Simulation summary

| compound | symmetry | case | theory | remark | result | lab value |
|---|---|---|---|---|---|---|
| CaBa2B2S6 | C2/m | P dopant on a S site (P_S) (site 1 of 2), 1 in 18 | GGA-PBEsol | - | calculated HOMO-LUMO energy gap ΔEHL 0.579 eV | - |
| dolomite-type BaB2SnO6 | - | vanadium dopant on a Sn site, 1 in 4 | HSE06 hybrid DFT | doubtful | calculated widest gap in the density of states around EF 3.109 eV | - |
| ordered ZnSe0.4Te0.6(100) slab | Imm2 | 4.2 Å film | HSE12+SOC | - | calculated bandgap 3.51 eV | - |
| In2Ag2GeO6(110) slab | C2/m | 9.4 Å film | GGA-PBEsol | - | electron affinity χ 4.31 eV | - |
| orthorhombic copper germanate | - | Br dopant on an O site (Br_O) (3-fold site), 1 in 18 | HSE06+D3(BJ) | not the ground state | calculated widest gap in the density of states around EF 1.878 eV; calculated HOMO-LUMO energy gap ΔEHL 0.019 eV; net spin magnetisation per cell 5 μ_B; largest atomic spin magnetic moment 0.775 μ_B | undoped CuGeO3 (Pmma): optical gap 3.5 eV (roughly, at an unstated temperature, from the absorption edge) |
| GaCsH4 | Pnma | - | HISS | - | calculated widest gap in the density of states around EF 6.645 eV; calculated HOMO-LUMO energy gap ΔEHL 6.645 eV | - |
| β-Al2TiO5 | Cmcm | Sn substituting for Ti, 1 in 6 | OFR2 | doubtful: it includes the strain energy of another functional's geometry | substitution energy E_sub 4.96 eV | - |
| MnO2 (manganese dioxide) | I4/m | (110) surface, 6.9 Å film | HISS | not the ground state | largest atomic spin magnetic moment 2.774 μ_B | - |